{"compound": "Ta10MoW", "space_group": "C2/m, no. 12", "system": "-0.75% biaxial strain parallel to (001)", "method": "EAM (force field)", "energy relative to the unstrained cell [meV/atom]": 2.020, "mean in-plane stress, positive in tension [GPa]": -2.468}
{"compound": "InGaAl2P4", "space_group": "Amm2, no. 38", "system": "+1% biaxial strain parallel to (001)", "method": "GGA-PBEsol", "calculated band gap [eV]": 1.28}
{"compound": "ZnIn2GeN4", "space_group": "I-42m", "method": "PBE0", "calculated smallest direct gap [eV]": 2.273}
{"compound": "Pb5ZnSe6", "space_group": "C2/m, no. 12", "method": "HSE", "energy of formation [eV per atom]": -0.57}
{"compound": "HfTaIn4", "space_group": "P4/mmm, no. 123", "system": "+1% biaxial strain parallel to (001)", "method": "r²SCAN", "lowest optical phonon at the zone centre (negative if imaginary) [cm⁻¹]": 62.88}
{"compound": "Lu2SSe2", "space_group": "Immm", "method": "LDA", "remark": "without LO-TO splitting", "top optical phonon [cm⁻¹]": 286}
{"compound": "Mg2Ge2AsP3", "space_group": "C2, no. 5", "method": "r²SCAN", "density [g/cm³]": 3.312, "mean distance to the nearest neighbour [Å]": 2.396, "lattice constant a [Å]": 12.17, "lattice constant b [Å]": 5.794, "lattice constant c [Å]": 5.834, "β of the conventional cell [°]": 118.2}
{"compound": "YCo4Ga", "space_group": "F-43m, no. 216", "system": "-3% [001] uniaxial strain", "method": "GGA-PBEsol", "net moment [μB per atom]": 0.67, "experimental value": "unstrained YCo4Ga (alloy, P6/mmm): saturation moment per atom 0.7167 μB (4 K, magnetisation to 9 T)"}
{"compound": "CsBaSrO6I", "space_group": "R3, no. 146", "method": "HISS", "calculated band gap [eV]": 5.06}
{"compound": "SrVAsO6", "space_group": "P312", "method": "GGA-PBEsol", "calculated smallest direct gap [eV]": 1.732}
{"compound": "Te4As3PI4", "space_group": "P3m1", "system": "+2.4% uniaxial strain along [1-100], other dimensions held", "method": "rVV10", "remark": "without LO-TO splitting", "top optical phonon [cm⁻¹]": 235}
{"compound": "Li5NBr2", "space_group": "Immm, no. 71", "system": "under 8 GPa", "method": "MACE-MPA-0 (machine-learned potential)", "volume [Å³ per atom]": 13.9}